Computed values

Formula  Space group  System  Theory  Remark  Result  experiment
YScN2  P3m1  -  LDA  -  computed bandgap energy 1.12 eV  -
layered LiCoO2  R-3m  at 5 GPa  LDA  -  computed smallest direct gap 0.989 eV  -
chalcopyrite copper gallium ditelluride  -  -  PBEsol  -  effective mass of electrons 0.04 m_0  -
rhombohedral lanthanum oxide fluoride  -  -  GW (G0W0@PBE)  -  computed bandgap energy 6.96 eV  -
B2 caesium chloride  -  -  PBE  -  bulk modulus K 14 GPa  bulk modulus 17.12 GPa (CsCl structure, Murnaghan fit to 45 kbar, piston displacement compression)
CHfMoP  P3m1, no. 156  -  PET-OMAD-S (machine-learned potential)  -  bulk modulus K 212 GPa  -
rock-salt RbBr  Fm-3m  -  HSE06  -  computed bandgap energy 5.52 eV  band gap 7.2 eV (rock salt, mostly low-temperature values)
NaCl-type caesium fluoride  -  -  PBE  -  G<sub>VRH</sub> 11.66 GPa; isotropic Young's modulus in the Voigt–Reuss–Hill (VRH) scheme 30.21 GPa; elastic stiffness c11 45.92 GPa; elastic stiffness c12 13.94 GPa; elastic stiffness c44 9.42 GPa  shear modulus 9.61 GPa (NaCl structure, polycrystal, 298 K, Voigt-Reuss-Hill average of single-crystal constants, from single-crystal elastic constants), Young's modulus 25.41 GPa (NaCl structure, polycrystal, 298 K, Voigt-Reuss-Hill average of single-crystal constants, from single-crystal elastic constants), C11 44.06 GPa (NaCl structure, single crystal, 298 K, adiabatic, ultrasonic), C12 15.4 GPa (rocksalt), C44 7.03 GPa (NaCl structure)
γ-vanadium dihydride  Fm-3m, no. 225  -  WC  -  D(E) averaged from about 0.2 eV below to about 0.2 eV above E<sub>F</sub> 0.456 states/eV per atom; mean carrier speed at the Fermi energy 3.534 10⁵ m/s; orientationally averaged unscreened plasma frequency 5.154 eV; product of resistivity and electron mean free path, averaged over directions 7.053 10⁻¹⁶ Ω m²  -
lithium zinc nitride (LiZnN)  F-43m, no. 216  -  PBEsol  without LO-TO splitting  highest Γ-point phonon frequency 483 1/cm  -
PbS<sub>3</sub>Ti  P4mm, no. 99  -  SevenNet-0 (machine-learned potential)  -  formation energy from the elements -0.92 eV/atom  -
cubic diamond (carbon)  -  +2% biaxial strain parallel to (001), zero out-of-plane strain  GFN1-xTB (tight binding)  -  effective mass of electrons 0.39 m_0  unstrained C (diamond, Fd-3m): electron mass 0.386 m_e (single crystal, conductivity, time-resolved cyclotron resonance)
yttrium diboride (YB<sub>2</sub>)  P6/mmm, no. 191  in the unit cell of ScB<sub>2</sub>  revPBE  -  D(E) averaged from about 0.2 eV below to about 0.2 eV above E<sub>F</sub> 0.394 states/eV per atom; mean carrier speed at the Fermi energy 5.393 10⁵ m/s  -
NiAs-type palladium monotelluride  -  at 3 GPa  PET-OMAD-S (machine-learned potential)  -  atomic volume 20.6 Å³ per atom  PdTe (P63/mmc) at ambient pressure: volume 21.17 Å³/atom (diffraction)
BaAlGeH  P3m1  -  PBEsol  -  G<sub>VRH</sub> 39.95 GPa; isotropic Young's modulus in the Voigt–Reuss–Hill (VRH) scheme 95.04 GPa; elastic stiffness c11 129.5 GPa; elastic stiffness c12 30.02 GPa; elastic stiffness c13 26.03 GPa  -
BeHgS<sub>2</sub>  R3m, no. 160  -  PBEsol  -  ρ 5.896 g cm⁻³; avg. NN distance r<sub>NN</sub> 2.193 Å; lattice parameter along the a axis 3.732 Å; c 19.18 Å; average distance from the Be site to its 4 nearest neighbors 2.188 Å  -